DFT results

When the (010) facet of As4 Ga1 In4 Sb1 (space group Cm) (8.6-Å-thick slab) is calculated with r²SCAN+D3(BJ)-ATM, the electron affinity (EA) is 3.84 eV.

We ran r2SCAN on O1 Pb1 S1 (space group P213) and found that its formation energy per atom is -0.40 eV atom⁻¹.

When a substitutional S impurity at the O site (site 3 of 6) in alpha-CuI2O6 (1 in every 24 substituted) is calculated with HSE06 (remark: doubtful: it includes the strain energy of another functional's geometry), the substitution energy E_sub is 2.21 eV.

When Ba1 Ge1 Ir1 Sn1 (space group P4/nmm) is calculated with r²SCAN+D3(BJ), the formation energy per atom is -0.60 eV atom⁻¹.

We ran r2SCAN on a substitutional Ge impurity at the Te site in zinc-blende beryllium telluride (1 in every 27 substituted) and found that its lattice parameter along the a axis is 5.645 Å, its average distance from the impurity site to the 4 nearest atoms is 2.365 Å and its relative change in mean atomic volume is -0.712 %.

We ran SG4 on the (11-20) facet of Cd4 S3 Te1 (space group R3m) (10.6-Å-thick slab) (remark: doubtful: it includes the strain energy of another functional's geometry) and found that its γ_surf is 0.26 J/m^2.

We ran HSE06 on the (110) facet of Ca1 Zn5 Zr4 (space group P4/mmm) (7.1-Å-thick slab) and found that its computed band gap is 0.00 eV.

When a substitutional Sb impurity at the Se site (site 1 of 3) in Nb2 S5 Se3 W2 (space group Pm) (1 in every 6 substituted) is calculated with r²SCAN+D3(BJ)-ATM, the density of states N(E) averaged over approximately EF ± 0.4 eV is 0.467 states/eV per atom.

We ran LDA on the (110) surface of ZrAu2 (space group I4/mmm) (10.0 Å film) and found that its density of states N(E) averaged over approximately EF ± 0.2 eV is 0.514 states/eV per atom.

We ran MACE-MPA-0 (machine-learned potential) on Cu2 Ni1 Sc3 (space group Cmmm) and found that its formation energy per atom is -0.35 eV atom⁻¹.

We ran PBEsol+DMFT on Ba1 Co1 Ni1 P2 (space group I-4m2) and found that its computed band gap is 0.00 eV.

We ran HSE06 on Co2 Fe1 Rh1 (space group I-4m2) and found that its computed band gap is 0.00 eV.

When KIn2F7 (space group Cmmm) is calculated with PET-MAD-S 1.6 (machine-learned potential), the cell volume per atom is 15.0 Å³/atom. Experimentally, KIn2F7 (P21/m) has a volume of 14.44 Å³/atom (diffraction).

When the (100) facet of As2 Ba2 Mg1 (space group Cmc21) (4.5-Å-thick slab) is calculated with HSE06, the average nearest-neighbor distance ⟨dNN⟩ is 2.798 Å, the film thickness t from the outermost nuclear positions is 6.607 Å and the smallest interatomic separation is 2.573 Å.

We ran HSE06 on a neutral Al vacancy (11-fold site) in Al4 Ir3 (space group R-3m) (supercell size: 28 atoms, chemical potential limit: Al-rich) (remark: doubtful: it includes the strain energy of another functional's geometry) and found that its E_f is 4.11 eV.

We ran HSE06 on a neutral Li vacancy in Cu1 La2 Li1 O2 S2 (space group P-4m2) (32-site supercell, all Δμ = 0 relative to the elemental phases) (remark: doubtful: it includes the strain energy of another functional's geometry) and found that its E_f is 3.12 eV.